Calculated properties

With MACE-MPA-0 (machine-learned potential), we obtain for orthorhombic NbIr2Co [Amm2] a lowest optical phonon frequency at Γ (imaginary shown as negative) of 94.60 cm⁻¹.
With DFT-PBEsol, we obtain for tetragonal CsRbHgTe [P4/nmm] a calculated energy band gap of 1.85 eV.
With HSE12s, we obtain for rhombohedral Pt3Cu4 [R3m] (biaxial ε∥ = -2%, (0001) plane) a D(E) averaged from about 0.2 eV below to about 0.2 eV above EF of 0.293 states/eV per atom.
With DFT-PBEsol, we obtain for orthorhombic SrMgSn2Se4 [Cmmm] (biaxial ε∥ = +1.5%, (100) plane) a R at 589 nm of 51.33 %, a RI at 589 nm of 3.429, an imaginary refractive index (589 nm) of 2.926, a RI at 193 nm of 1.462 and an imaginary refractive index (193 nm) of 1.985.
Calculations on cubic perovskite PbHfO3 with DFT-r2SCAN yield a volume of 14.0 Å³ per atom. In the lab, PbHfO3 (Pbam) shows a volume of 14.10 Å³/atom (100 K, diffraction).
Calculations on trigonal K3ClBr2 [P-3m1] with r2SCAN-L yield a volume of 33.6 Å³ per atom.
Calculations on monoclinic C12H8AgN5O3 [C2] with HISS yield an average electron effective mass of 2.19 m_e.
Calculations on monoclinic ordered MgHf0.5Zr0.5N2 [P2/m] with DFT-HSE06 yield an aggregate shear-wave velocity VS of 4.491 km s⁻¹ and an elastic-constant Debye temperature TD of 659.1 K.